{"compound": "Mg5S2Se3TeZn", "space_group": "Pm, monoclinic", "method": "r2SCAN", "directionally averaged hole effective mass (harmonic mean) [m₀]": 0.561, "formation energy referenced to the Pm phases of Zn6S2Se3Te and Mg6S2Se3Te [meV/atom]": 15.07}
{"compound": "AlAs3Ga2(11-20) surface", "space_group": "P3m1, trigonal", "system": "thickness t = 8.1 Å", "method": "PBE", "E_vac − E_VBM [eV]": 5.1}
{"compound": "Cu6KRbS4", "space_group": "Cm, monoclinic", "method": "PBEsol", "m_e* [m₀]": 0.22}
{"compound": "Bi2O2Se", "space_group": "I4/mmm, tetragonal", "system": "neutral O vacancy (VO), 25-atom supercell, referenced to the pure elements", "method": "AM05", "remark": "doubtful: it includes the strain energy of another functional's geometry", "E_form [eV]": 3.2}
{"compound": "O5Ta2(010) surface", "space_group": "Cmmm, orthorhombic", "system": "thickness t = 19.4 Å", "method": "r2SCAN+rVV10", "remark": "doubtful: it includes the strain energy of another functional's geometry", "surface energy σ [J/m2]": 0.9}
{"compound": "WVS4", "space_group": "P-6m2", "method": "HSE06", "maximum spin magnetic moment on a single atom [μ_B]": 1.004}
{"compound": "NbWSe4", "space_group": "Cm", "method": "PET-OMAD-S (machine-learned potential)", "remark": "doubtful: it includes the strain energy of another functional's geometry", "ΔE_f [eV/atom]": -0.7}
{"compound": "GeN2Zn(11-20) surface", "space_group": "R3m, rhombohedral", "system": "thickness t = 9.7 Å", "method": "SevenNet-l3i5+D3(BJ) (machine-learned potential)", "surface energy σ [J/m2]": 1.5}
{"compound": "MoSSe", "space_group": "P-3m1, trigonal", "method": "rev-vdW-DF2", "theoretical max. energy gap near E_F [eV]": 0.672, "theoretical gap between the highest occupied and lowest unoccupied levels [eV]": 0.672, "lab value": "MoSSe (P3m1): optical gap = 1.78 eV (film, 1 layer, 0 K, photoluminescence of the neutral exciton)"}
{"compound": "HfSe4Zr", "space_group": "P21/m, monoclinic", "system": "ultrathin sheet, N = 2 layers", "method": "HSE06@PBE", "remark": "doubtful: the step to a band edge, which was taken from another method's bands, may not hold here", "theoretical energy gap [eV]": 1.1}
{"compound": "Ga2Te5", "space_group": "I4/m, tetragonal", "method": "r2SCAN", "ΔE_f [eV/atom]": -0.3}
{"compound": "Cr2N2NbW(100) surface", "space_group": "P4/nmm, tetragonal", "system": "thickness t = 9.0 Å", "method": "r2SCAN", "remark": "doubtful", "WF [eV]": 4.2}